DFT results

- rhombohedral PbZnSe2 (space group R-3m, #166), lattice parameters set to PbCdSe2 values: SevenNet-0 (machine-learned potential) elastic tensor component C11 0.31 GPa, elastic tensor component C12 89.18 GPa, elastic tensor component C13 25.48 GPa, elastic tensor component C33 74.01 GPa, elastic tensor component C44 -9.91 GPa
- TiS2, free-standing 2D crystal: MS2 conduction band minimum below the vacuum level 5.7 eV
- orthorhombic TiNbSi4 (space group F222, #22): revPBE (remark: doubtful: it includes the strain energy of another functional's geometry) formation energy per atom -0.5 eV atom⁻¹
- cubic YAl2 (space group Fd-3m, #227), (001) in-plane biaxial strain of +1%, no out-of-plane cell relaxation: PBE (remark: without LO-TO splitting) highest phonon wavenumber at q = 0 (without LO–TO splitting) 369 1/cm
- cubic MnNi3 (space group Pm-3m, #221): optB88-vdW cell volume per atom 11 Å³/atom [observed: volume 11.60 Å³/atom (diffraction)]
- monoclinic Pb2SSe (space group C2/m, #12): r2SCAN Hill shear modulus 30.44 GPa, VRH-averaged elastic modulus E 76.97 GPa, Poisson's ratio (Hill) 0.264, longitudinal sound speed in the polycrystalline material 3.496 km/s, isotropic aggregate VS 1.978 km/s
- rhombohedral LiGeSi (space group R3m, #160): PBE+D3 cell volume per atom 18 Å³/atom
- tetragonal B2PN (space group P-4m2, #115): PET-OMAD-S (machine-learned potential) elastic tensor component C44 229.2 GPa, Poisson's ratio (Hill) 0.171, hardness (Vickers, empirical estimate) 28.47 GPa, longitudinal sound speed in the polycrystalline material 12.19 km/s, isotropic aggregate VS 7.682 km/s, ΘD (elastic) 1226 K
- Pt (space group Fm-3m): PBE cell volume per atom 16 Å³/atom [observed: volume 15.09 Å³/atom (diffraction)]
- trigonal GaAlN2 (space group P3m1, #156): MS2 mh* (harmonic average over directions) 0.596 m0
- cubic Ta3Fe2IrC (space group Fd-3m, #227): PBE largest atomic spin magnetic moment 0.000 μB
- orthorhombic KTlAl2F8 (space group Cmmm, #65), +1% biaxial strain parallel to (001): PET-OMat-S (machine-learned potential) cell volume per atom 14 Å³/atom
- NaMo2O4 (space group I41/amd): MS2 (remark: doubtful: it includes the strain energy of another functional's geometry) formation energy per atom -1.8 eV atom⁻¹
- trigonal InAs2AlN4 (space group P3m1, #156): r2SCAN near-Fermi-level density of states (DOS, window half-width ≈ 0.2 eV) 0.101 states/eV per atom
- monoclinic Sr2Hg3Mn7O14 (space group C2/m, #12): r2SCAN largest atomic spin magnetic moment 3.810 μB
- Sc2GeHfO7 (space group Cm): PBE cell volume per atom 14 Å³/atom
- monoclinic Cu2InAlO4 (space group C2/m, #12), uniaxial strain ∥ [100]: +1%, transverse dimensions constant: PBE strain energy per atom 1.410 meV per atom, uniaxial stress σ (positive in tension) 3.618 GPa
- HfNbN2 (space group P-6m2): RPBE formation energy per atom -1.2 eV atom⁻¹
- quartz (SiO2) (space group P3_221, #154): MACE-MPA-0 (machine-learned potential) formation energy per atom -3.0 eV atom⁻¹ [observed: formation enthalpy -910.9 kJ/mol (low quartz (α-quartz), 298 K)]
- tetragonal Sn2ZrTiO6 (space group P4mm, #99): WC (remark: doubtful: it includes the strain energy of another functional's geometry) formation energy per atom -2.4 eV atom⁻¹
- W3S5Se, free-standing 2D crystal, uniaxial strain of +2.25% parallel to the shortest primitive vector, no Poisson relaxation: PBE conduction-band effective mass 0.29 m0
- trigonal In2NAs (space group P3m1, #156), lattice parameters set to In2NP values: PBEsol min. optical phonon freq. at Γ (imag. as negative) 34.93 1/cm
- NbTe2 (space group R3m), on the lattice of MoTe2: rVV10 calculated electronic band gap 0.0 eV [observed: unstrained NbTe2 (C2/m): band gap 0 eV (a metal, no gap)]
- tetragonal Sr2Pd4As2SbP (space group P4mm, #99), +0.8% biaxial strain parallel to (100): PET-MAD-S 1.6 (machine-learned potential) strain energy per atom 1.236 meV per atom, average of the two in-plane principal stresses (tension taken as positive) 1.199 GPa
- B3SbP2 (space group Cc): PBE average nearest-neighbor distance at the 4-coordinate B site 2.077 angstrom
- tetragonal HfTaB2 (space group P4/mmm, #123), lattice parameters set to HfTaC2 values: PBEsol K0 321 GPa
- monoclinic AlB2N2P (space group Cm, #8): LDA calculated electronic band gap 1.2 eV
- orthorhombic Pb2ZrSnO6 (space group Pmm2, #25), +3.6% biaxial strain parallel to (010): PET-OMAD-S (machine-learned potential) cell volume per atom 15 Å³/atom
- rhombohedral MgGeO3 (space group R32, #155), +2.4% biaxial strain parallel to (0001): rigid-ion Morse (force field) strain energy per atom 13.52 meV per atom, average of the two in-plane principal stresses (tension taken as positive) 8.858 GPa
- orthorhombic Pb3SnS2Se2 (space group Pmmm, #47), -1% [100] uniaxial strain: PBE distance from Pb to its farthest first-shell neighbor 3.076 angstrom, avg. transverse strain εT 0.303 %
- monoclinic CdZnS2 (space group Cm, #8), +0.5% [001] uniaxial strain: PBEsol calculated Eg (direct) 1.361 eV
- rhombohedral Ga5P3As2 (space group R3m, #160): PBE formation energy per atom -0.4 eV atom⁻¹